First-principles data

Calculations on TiGeSiO6 in #3 (-2% uniaxial strain along [010]) with GLLB-SC (remark: doubtful) yield a conduction-band effective mass of 4.40 m_e.
With rev-vdW-DF2, we obtain for NbReS2Se2 in #8 a conduction-band effective mass of 0.64 m_e.
Calculations on Ag2PbSnSe4 in #82 with PBE+D3 yield a conduction-band effective mass of 0.40 m_e.
Calculations on Cs3Ca2Cl7 in #139 with mBJ yield a conduction-band effective mass of 0.95 m_e.
With PBEsol+D3, we obtain for ordered KNaSi0.25Ge0.75As2 in #5 (-2.4% biaxial strain in the (001) plane) a conduction-band effective mass of 1.05 m_e.
Calculations on Ga2Al2B3As7 in #119 (at 2.5 GPa) with GGA-PBEsol (remark: doubtful) yield a conduction-band effective mass of 0.30 m_e.
Calculations on ordered Zn2Ge0.5Si0.5O4 in #82 (+1.2% shear strain between [001] and [100]) with LDA yield a conduction-band effective mass of 0.30 m_e.
Calculations on BaPbTi2O6 in I4mm (+1.6% biaxial strain in the (001) plane, other dimensions held) with GGA-PBEsol (remark: doubtful) yield a conduction-band effective mass of 0.71 m_e.
With GGA-PBEsol, we obtain for Ga2PAs in P3m1 (+4.5% shear strain between [11-20] and [1-100]) a conduction-band effective mass of 0.16 m_e.
With GGA-PBEsol, we obtain for YAlO3 in #74 (+1.5% uniaxial strain along [001]) a conduction-band effective mass of 0.80 m_e.
With r²SCAN, we obtain for 4H-GeC in P63mc (-1% biaxial strain in the (0001) plane) a conduction-band effective mass of 0.37 m_e.
Experimentally, unstrained InP (cubic, F-43m) has an electron mass of 0.08 m_e. Calculations on zinc-blende InP (+2.4% biaxial strain in the (001) plane) with RPBE yield a conduction-band effective mass of 0.05 m_e.
Calculations on Mg5Zn3S4Se4 in Cm with GGA-PBEsol yield a conduction-band effective mass of 0.19 m_e.
Calculations on α-HFeO2 with GGA-PBE yield a conduction-band effective mass of 2.51 m_e.
With LAK, we obtain for BiSbAs2O10 in P-1 (+2% biaxial strain in the (100) plane) a conduction-band effective mass of 0.67 m_e.
With GFN1-xTB (tight binding), we obtain for AlB3N3P in Imm2 (at 3 GPa) a conduction-band effective mass of 0.88 m_e.
Calculations on ilmenite-type ZnMnO3 with GGA-PBEsol yield a conduction-band effective mass of 2.43 m_e.
Calculations on ordered MoS0.25Se1.75 in #156 (-2% biaxial strain in the (0001) plane) with GFN1-xTB (tight binding) yield a conduction-band effective mass of 0.87 m_e.
With LDA, we obtain for ScAl3O6 in #146 a conduction-band effective mass of 2.39 m_e.
With revTPSS, we obtain for VSiO4 in I41md a conduction-band effective mass of 2.07 m_e.
With PBE+D3(BJ), we obtain for TaSbMo2O11 in R3m (remark: doubtful) a conduction-band effective mass of 1.57 m_e.
With r²SCAN, we obtain for KNaNiF4 in #42 (remark: doubtful) a conduction-band effective mass of 5.34 m_e.
In experiments on Zn2InGaO5 (P63/mmc), the electron mass is 0.2 m_e (Seebeck coefficient against carrier density). With PBE+D3(BJ), we obtain for Zn2InGaO5 in #194 a conduction-band effective mass of 0.19 m_e.
Calculations on ZrGe3Si2N8 in Pm with LDA yield a conduction-band effective mass of 0.39 m_e.
Calculations on ordered Cd0.8Mg0.2Se in #119 with GGA-PBEsol yield a conduction-band effective mass of 0.08 m_e.
With r²SCAN, we obtain for Na7AgB4O10 in #1 a conduction-band effective mass of 0.55 m_e.
Calculations on B-Ta2O5 (+2.4% biaxial strain in the (001) plane) with r²SCAN (remark: doubtful) yield a conduction-band effective mass of 1.77 m_e.
With rVV10, we obtain for BaSnBr4 in #129 (on the lattice of PbSnBr4) a conduction-band effective mass of 0.56 m_e.
With mBJ, we obtain for Na2La2Si3O10 in #139 a conduction-band effective mass of 4.59 m_e.
Calculations on HfTi3O8 in C2/m (+2% biaxial strain in the (100) plane, other dimensions held) with GGA-PBEsol (remark: doubtful) yield a conduction-band effective mass of 0.94 m_e.
With r²SCAN, we obtain for PbCdSe2 in P3m1 a conduction-band effective mass of 0.37 m_e.
With r²SCAN, we obtain for Sr2ZrSnO6 in P4/mmm a conduction-band effective mass of 0.38 m_e.